We ran PET-MAD-S 1.6 (machine-learned potential) on orthorhombic PbCdNa<sub>2</sub> [Cmcm, orthorhombic] and found that its formation enthalpy is -0.2 eV per atom. When monoclinic PtMnSi<sub>2</sub> [P2<sub>1</sub>, monoclinic] is calculated with SOGGA, the net magnetic moment μ is 0.3 Bohr magnetons per atom. Experimentally, C6H18AlCl3N2 (Pnma) has a = 9.645, b = 9.994, c = 12.918 Å (203 K, diffraction, on the paper's own axes). We ran HSE06+D3 on C6H18AlCl3N2 [Pnma] and found that its length of lattice vector a is 9.437 angstrom, its unit-cell parameter b is 9.888 angstrom, its cell length c is 12.83 angstrom, its calculated density is 1.396 g/cm^3, its average nearest-neighbor distance ⟨d<sub>NN</sub>⟩ is 1.259 angstrom and its shortest center-to-vertex distance in the Al coordination polyhedron is 2.165 angstrom. We ran PET-OMat-S (machine-learned potential) on tetragonal FeRh<sub>4</sub>La<sub>2</sub>Sb<sub>3</sub> [P-4m2, tetragonal] and found that its lowest optical-branch frequency at the BZ center (negative for an imaginary mode) is 56.73 cm-1. When CrFePt6 [P4/mmm] is calculated with DFT (r2SCAN), the net magnetic moment μ is 1.1 Bohr magnetons per atom. We ran B3LYP on rhombohedral Pt<sub>3</sub>S<sub>5</sub>Se [R3, rhombohedral] and found that its calculated energy band gap is 1.5 eV. When ScTaO4 [Cmmm] (-2% uniaxial strain along [010]) is calculated with rSCAN, the calculated energy band gap is 3.0 eV. When tetragonal TiSiO<sub>4</sub> [I-4m2, tetragonal] is calculated with DFT (PBEsol), the formation enthalpy is -2.8 eV per atom.